First-principles data

B20 manganese monosilicide / PBE / V/N 11.5 A^3/atom [observed: volume = 11.84 Å³/atom (diffraction)]
CoNiAl5(010) slab (#8), film 4.2 angstroms in thickness / PBE / density of states within about 0.2 eV of the Fermi energy 0.735 states/eV per atom
Sc3CuS3TeSe (#174) / PBE (remark: doubtful) / CBM effective mass 1.44 m₀
GaAl2As3 (#44), neutral As vacancy defect (next to 2 Al and 2 Ga), 30 atoms per supercell / PBE+D3(BJ) (remark: doubtful) / net spin magnetic moment per cell 0.316 Bohr magnetons / largest local magnetic moment (spin contribution) 0.043 Bohr magnetons
MnP-type PdSi (Pnma), Au substituting for Pd, 1 in 16 / rev-vdW-DF2 (remark: doubtful: it includes the strain energy of another functional's geometry) / substitution energy 1.30 eV
In2Si2O7 (C2/m) / HSEsol / calculated bandgap 4.60 eV
zinc-blende GaSb (F-43m) / PBE+D3(BJ) / K_0 48 GPa [observed: bulk modulus = 57 GPa]
TaV2 (I41/amd), under -1.5% of biaxial strain in the (001) plane / PBEsol (remark: doubtful: the average over energy may be far from the value at the Fermi level itself, and can even change the other way) / density of states within about 0.4 eV of the Fermi energy 0.992 states/eV per atom
Na2PS3(110) slab (#12), film 11.1 angstroms in thickness / PBEsol / E_surf 0.18 J/m^2
beta-ZrSi (Cmcm), (001) surface, 9.4 Å film / LDA / E_vac − E_F 3.85 eV
Ga2AlN3 (#186), neutral Ga vacancy defect (site 2 of 2), 36 atoms per supercell / HSE06@PBE / calculated largest energy gap near the Fermi level 1.389 eV / calculated HOMO-LUMO energy gap ΔE_HL 0.691 eV / net spin magnetic moment per cell 3 Bohr magnetons / largest local magnetic moment (spin contribution) 0.268 Bohr magnetons [observed: Ga2AlN3 (alloy, P63mc): band gap = 4.09 eV (film, photoluminescence peak)]
MnCo(11-20) slab (#187), film 7.3 angstroms in thickness / PBEsol (remark: doubtful) / nearest-neighbor distance averaged over all atoms 2.379 Å / z_max − z_min of the slab's atomic positions 6.452 Å / min. internuclear distance 2.357 Å
Cd2GeSiO6 (#14) / MACE-MPA-0 (machine-learned potential) / V/N 10.1 A^3/atom
Ge4TeSe3 (#160) / r2SCAN (remark: doubtful: it relaxed to a cell whose proportions differ from the given one's by over 8%) / CBM effective mass 0.21 m₀
AgTiGe, (10-10)-oriented film, film thickness ~12 Å, plane indexed on the ordered lattice, Pd replacing the outermost Ag atoms / WC / density of states within about 0.2 eV of the Fermi energy 0.732 states/eV per atom / spin polarisation in the vicinity of the Fermi level 8.14 % / largest local magnetic moment (spin contribution) 0.912 Bohr magnetons
Sr2ZrPbO6 (#225) / TASK / CBM effective mass 0.36 m₀
AlIn2GaP4 (#111) / CHGNet 0.3.0 (machine-learned potential) / V/N 23.0 A^3/atom
Al3AsSb2 (#8), neutral Sb vacancy defect, biaxially strained by -1% in the (001) plane, cell of 30 atoms / PBE (remark: doubtful) / net spin magnetic moment per cell 0.250 Bohr magnetons / largest local magnetic moment (spin contribution) 0.032 Bohr magnetons
CoNi2Si6 (I4/mmm), (100) surface, 5.7 Å film / PBEsol / nearest-neighbor distance averaged over all atoms 2.297 Å / z_max − z_min of the slab's atomic positions 3.897 Å / min. internuclear distance 2.262 Å
HfZrCO (R3m), (11-20) surface, 6.5 Å film / MACE-MPA-0 (machine-learned potential) / E_surf 2.08 J/m^2
B1 yttrium phosphide / r2SCAN / density of states within about 0.4 eV of the Fermi energy 0.084 states/eV per atom
Ge2P2Te (P-3m1) / PBE+D3(BJ) / elastic constant C33 87.80 GPa / elastic constant C44 3.35 GPa
Sc3CuS3Te2 (#189) / MACE-MPA-0 (machine-learned potential) / V/N 33.2 A^3/atom
FeB-type hafnium monosilicide, neutral Si vacancy defect, supercell of 32 atoms, under hafnium-rich conditions / LDA (remark: doubtful: it includes the strain energy of another functional's geometry) / ΔE_f 1.26 eV